Computed values

DFT-r2SCAN gives melilite-type Sr2CdGe2OS6 a calculated band gap of 2.9 eV. Experiment gives it a band gap of 3.62 eV (tetragonal).
vdW-DF-cx gives Mn2Al3Si3O11(OH)3 (P21/m) a calculated band gap of 2.4 eV.
HSE06 with spin-orbit coupling gives rock-salt KBr (Fm-3m) (on the r2SCAN+rVV10 structure) a calculated band gap of 5.5 eV. In the lab, KBr (Fm-3m) shows a band gap of 7.6 eV.
HSE06 with spin-orbit coupling gives orthorhombic LiGaS2 (at the r2SCAN geometry) a calculated band gap of 4.2 eV. In experiments on it, the band gap is 4.15 eV (orthorhombic Pna21, single crystal, optical absorption).
GLLB-SC predicts that CsCl-type CsI (Pm-3m) (on the r2SCAN+rVV10 structure) has a calculated band gap of 7.1 eV. In the lab, it shows a band gap of 6.4 eV.
BLYP predicts that rutile GeO2 (P4_2/mnm) has a calculated band gap of 0.9 eV. As measured, GeO2 (P42/mnm) has a band gap of 4.68 eV (rutile, 10 K, optical absorption).
DFT-PBEsol gives scacchite (MnCl2) (R-3m) a calculated band gap of 1.9 eV.
r2SCAN+D4 predicts that sillenite-type Bi12TiO20 has a calculated band gap of 2.8 eV. Measurements on it find an optical gap of 2.9 eV (sillenite, approximate absorption edge).